DFT results

CdS in P63/mmc
functional: PBE+D3(BJ)
Voigt–Reuss–Hill shear modulus: 15.17 GPa
E_VRH: 42.65 GPa
energy relative to wurtzite: 101.0 meV per atom
ν (Hill average): 0.406
longitudinal sound velocity vl (polycrystalline): 4.058 km s⁻¹
observed: CdS (P63mc): Young's modulus = 45 GPa, Poisson's ratio = 0.364 (isotropic average of measured elastic constants), longitudinal speed of sound = 4.47 km/s; CdS (hexagonal, P63mc): shear modulus = 15 GPa (293 K, polycrystal average from single-crystal data)

AuPt in P4/mmm
functional: PET-OMAD-S (machine-learned potential)
Voigt–Reuss–Hill shear modulus: 33.65 GPa
E_VRH: 96.02 GPa
ω_max(Γ) of the simulation cell: 176.3 cm⁻¹
ΔE_mix vs. Fm-3m Pt and Fm-3m Au: 73.03 meV per atom
ν (Hill average): 0.427
longitudinal sound velocity vl (polycrystalline): 3.581 km s⁻¹

B1 BaS
functional: DFT (PBE)
Voigt–Reuss–Hill shear modulus: 24.42 GPa
E_VRH: 61.33 GPa
c11: 90.17 GPa
c12: 17.71 GPa
c44: 18.66 GPa

GaAs
functional: DFT (PBEsol)
Voigt–Reuss–Hill shear modulus: 42.95 GPa
E_VRH: 106.8 GPa
c11: 109.1 GPa
c12: 49.45 GPa
c44: 54.82 GPa
ν (Hill average): 0.243
observed: shear modulus = 48.7 GPa, Young's modulus = 118 GPa, C11 = 118.8 GPa (single crystal, 298 K, adiabatic), C12 = 53.72 GPa (single crystal, 300 K), C44 = 59.9 GPa (zincblende, 300 K), Poisson's ratio = 0.24

wurtzite MgSe
functional: DFT (PBEsol)
Voigt–Reuss–Hill shear modulus: 14.50 GPa
E_VRH: 39.51 GPa
c11: 69.18 GPa
c12: 41.23 GPa
c13: 35.73 GPa

chalcopyrite InCuSe2 in I-42d
functional: PET-OMAD-S (machine-learned potential)
Voigt–Reuss–Hill shear modulus: 19.99 GPa
E_VRH: 53.98 GPa
c11: 74.32 GPa
c12: 51.98 GPa
c13: 53.19 GPa
c33: 76.36 GPa
observed: shear modulus = 21.81 GPa (polycrystal, 295 K, from pulse-echo speeds of sound), Young's modulus = 68.8 GPa (chalcopyrite, ultrasound)

Pd, at a pressure of 2 GPa
functional: PET-OMAD-S (machine-learned potential)
Voigt–Reuss–Hill shear modulus: 35.32 GPa
E_VRH: 100.5 GPa
c11: 230.6 GPa
c12: 206.6 GPa
c44: 69.86 GPa
ν (Hill average): 0.422
observed: Pd (Fm-3m) at ambient pressure: shear modulus = 43 GPa (polycrystal), Young's modulus = 123 GPa (polycrystal, 293 K), C11 = 234 GPa, C44 = 71.73 GPa (single crystal, 300 K); Pd (fcc, Fm-3m) at ambient pressure: C12 = 176.1 GPa (0 K), Poisson's ratio = 0.394 (298 K, annealed)

AlHf3B8 in P6/mmm
functional: PET-OMAD-S (machine-learned potential)
Voigt–Reuss–Hill shear modulus: 178.6 GPa
E_VRH: 424.8 GPa
c11: 523.1 GPa
c12: 86.30 GPa
c13: 126.3 GPa
c33: 350.4 GPa

PtTiSi in F-43m
functional: PET-OMAD-S (machine-learned potential)
Voigt–Reuss–Hill shear modulus: 68.44 GPa
E_VRH: 182.1 GPa
c11: 243.3 GPa
c12: 147.4 GPa
c44: 86.89 GPa
ν (Hill average): 0.331

InP, +1% (110) biaxial strain
functional: DFT (PBEsol)
Voigt–Reuss–Hill shear modulus: 31.92 GPa
E_VRH: 81.84 GPa
E(ε) − E(0): 2.026 meV per atom
average of the two in-plane principal stresses (tension taken as positive): 1.268 GPa
ν (Hill average): 0.282
observed: InP (zincblende, F-43m): Poisson's ratio = 0.37 (single crystal, 300 K, stress and strain within (111) plane, derived from measured elastic constants, ultrasound velocity); unstrained InP (F-43m): shear modulus = 34.3 GPa (isotropic average of measured elastic constants), Young's modulus = 95 GPa (polycrystal)

Y4As3P in Pm-3m
functional: DFT (PBEsol)
Voigt–Reuss–Hill shear modulus: 56.75 GPa
E_VRH: 139.2 GPa
ω_max(Γ) of the simulation cell: 237.7 cm⁻¹
E_mix (ref. YAs and YP, both Fm-3m): 7.106 meV per atom
ν (Hill average): 0.226
longitudinal sound velocity vl (polycrystalline): 5.429 km s⁻¹

AlScN2 in R-3m, [0001], [11-20] shear strain component = +3.38%
functional: DFT (PBEsol)
Voigt–Reuss–Hill shear modulus: 160.4 GPa
E_VRH: 391.0 GPa
E(ε) − E(0): 4.999 meV per atom
shear stress: 4.872 GPa
ν (Hill average): 0.219

TaCu3S4 in I-42m
functional: DFT (PBEsol)
Voigt–Reuss–Hill shear modulus: 19.52 GPa
E_VRH: 54.72 GPa
c11: 112.8 GPa
c12: 84.06 GPa
c13: 81.39 GPa

RuSe2 in Pnnm
functional: PET-OMAD-S (machine-learned potential)
Voigt–Reuss–Hill shear modulus: 77.38 GPa
E_VRH: 194.6 GPa
ν (Hill average): 0.258
longitudinal sound velocity vl (polycrystalline): 5.442 km s⁻¹
isotropic aggregate VS: 3.110 km s⁻¹
elastic-constant Debye temperature TD: 393.2 K

Mo2TaCN2 in P-6m2
functional: PET-MAD-S 1.6 (machine-learned potential)
Voigt–Reuss–Hill shear modulus: 160.9 GPa
E_VRH: 406.5 GPa
c11: 490.4 GPa
c12: 179.7 GPa
c13: 155.3 GPa
c33: 624.1 GPa

Li2IBr in P4/mmm
functional: DFT (PBEsol)
Voigt–Reuss–Hill shear modulus: 16.30 GPa
E_VRH: 40.21 GPa
ω_max(Γ) of the simulation cell: 272.0 cm⁻¹
ν (Hill average): 0.233
longitudinal sound velocity vl (polycrystalline): 3.427 km s⁻¹
isotropic aggregate VS: 2.022 km s⁻¹

rock-salt SrS, at a pressure of 2 GPa
functional: PET-OMAD-S (machine-learned potential)
Voigt–Reuss–Hill shear modulus: 34.41 GPa
E_VRH: 86.85 GPa
c11: 139.7 GPa
c12: 21.37 GPa
c44: 23.55 GPa
ν (Hill average): 0.262

GaBAs2 in I-42d
functional: DFT (PBEsol)
Voigt–Reuss–Hill shear modulus: 71.34 GPa
E_VRH: 172.7 GPa
c11: 174.6 GPa
c12: 61.66 GPa
c13: 65.51 GPa

antifluorite K2Te
functional: DFT (PBEsol)
Voigt–Reuss–Hill shear modulus: 6.96 GPa
E_VRH: 17.99 GPa
c11: 24.19 GPa
c12: 9.49 GPa
c44: 6.72 GPa

B1 LiCl
functional: DFT (PBE)
Voigt–Reuss–Hill shear modulus: 20.40 GPa
E_VRH: 50.44 GPa
c11: 51.99 GPa
c12: 21.80 GPa
c44: 24.95 GPa
ν (Hill average): 0.236
observed: shear modulus = 19.26 GPa (rock salt, 295 K, Hill average of single-crystal constants, ultrasonic pulse), Young's modulus = 47.97 GPa (NaCl structure, polycrystal, 298 K, Voigt-Reuss-Hill average of single-crystal constants, from single-crystal elastic constants), C11 = 49.4 GPa (single crystal, 300 K), C12 = 22.8 GPa (NaCl structure, single crystal, 298 K, adiabatic, ultrasonic), C44 = 24.6 GPa (rock-salt, single crystal, 298 K), Poisson's ratio = 0.245 (298 K)

SrMgO2 in P4/mmm
functional: DFT (PBEsol)
Voigt–Reuss–Hill shear modulus: 73.64 GPa
E_VRH: 181.2 GPa
ω_max(Γ) of the simulation cell: 477.0 cm⁻¹
ν (Hill average): 0.230
longitudinal sound velocity vl (polycrystalline): 6.968 km s⁻¹
isotropic aggregate VS: 4.125 km s⁻¹

GaF3 in R-3c
functional: DFT (PBEsol)
Voigt–Reuss–Hill shear modulus: 45.41 GPa
E_VRH: 98.78 GPa
c11: 85.57 GPa
c12: -17.48 GPa
c13: 35.98 GPa
c33: 132.6 GPa

KRbF2 in P4/mmm
functional: PET-OMAD-S (machine-learned potential)
Voigt–Reuss–Hill shear modulus: 15.91 GPa
E_VRH: 40.33 GPa
ω_max(Γ) of the simulation cell: 205.2 cm⁻¹
E_mix (ref. KF and RbF, both Fm-3m): 12.63 meV per atom
ν (Hill average): 0.267
longitudinal sound velocity vl (polycrystalline): 3.907 km s⁻¹

GaInN2 in R3m
functional: DFT (PBEsol)
Voigt–Reuss–Hill shear modulus: 70.03 GPa
E_VRH: 182.7 GPa
c11: 262.9 GPa
c12: 101.3 GPa
c13: 88.78 GPa

CaCd2As2 in P-3m1
functional: DFT (PBEsol)
Voigt–Reuss–Hill shear modulus: 31.77 GPa
E_VRH: 80.10 GPa
c11: 109.9 GPa
c12: 39.60 GPa
c13: 30.68 GPa

SrCd2As2 in C2/m
functional: DFT (PBEsol)
Voigt–Reuss–Hill shear modulus: 30.04 GPa
E_VRH: 75.84 GPa
ω_max(Γ) of the simulation cell: 182.3 cm⁻¹
ν (Hill average): 0.262
longitudinal sound velocity vl (polycrystalline): 3.903 km s⁻¹
isotropic aggregate VS: 2.216 km s⁻¹

Be in P63/mmc
functional: PET-OMAD-S (machine-learned potential)
Voigt–Reuss–Hill shear modulus: 133.7 GPa
E_VRH: 292.2 GPa
c11: 280.2 GPa
c12: 39.33 GPa
c13: 32.14 GPa
c33: 308.5 GPa
observed: shear modulus = 147 GPa, Young's modulus = 290 GPa (hcp, 298 K), C11 = 292 GPa (single crystal), C12 = 28 GPa (single crystal), C13 = 14 GPa (single crystal, 300 K), C33 = 336.4 GPa (hcp, single crystal)

zinc-blende CdSe in F-43m
functional: PET-OMAD-S (machine-learned potential)
Voigt–Reuss–Hill shear modulus: 14.65 GPa
E_VRH: 40.13 GPa
c11: 62.15 GPa
c12: 45.66 GPa
c44: 21.52 GPa
ω_max(Γ) of the simulation cell: 181.4 cm⁻¹
observed: CdSe (F-43m): Young's modulus = 53 GPa (film, on GaSb (211)B substrate, nanoindentation); CdSe (P63mc): shear modulus = 15.29 GPa (polycrystal, 295 K, from pulse-echo speeds of sound)

Mo2NbTa in P2/m
functional: MACE-MPA-0 (machine-learned potential)
Voigt–Reuss–Hill shear modulus: 78.33 GPa
E_VRH: 213.0 GPa
ν (Hill average): 0.359
longitudinal sound velocity vl (polycrystalline): 5.570 km s⁻¹
isotropic aggregate VS: 2.609 km s⁻¹
elastic-constant Debye temperature TD: 341.4 K

Ca4Se3S in Pm-3m
functional: PET-OMAD-S (machine-learned potential)
Voigt–Reuss–Hill shear modulus: 34.36 GPa
E_VRH: 84.52 GPa
ω_max(Γ) of the simulation cell: 206.7 cm⁻¹
E_mix (ref. CaS and CaSe, both Fm-3m): 11.12 meV per atom
ν (Hill average): 0.230
longitudinal sound velocity vl (polycrystalline): 5.191 km s⁻¹

zinc-blende ZnO
functional: DFT (PBEsol)
Voigt–Reuss–Hill shear modulus: 38.85 GPa
E_VRH: 107.1 GPa
c11: 171.9 GPa
c12: 134.4 GPa
c44: 62.99 GPa
observed: ZnO (P63mc): Young's modulus = 123 GPa (298 K, isotropic average from single-crystal elastic constants); ZnO (zincite, P63mc): shear modulus = 46.8 GPa (single crystal, 298 K)

Zn2HgS3 in P3m1
functional: PET-OMAD-S (machine-learned potential)
Voigt–Reuss–Hill shear modulus: 25.94 GPa
E_VRH: 69.06 GPa
c11: 104.3 GPa
c12: 47.10 GPa
c13: 46.07 GPa
c33: 129.8 GPa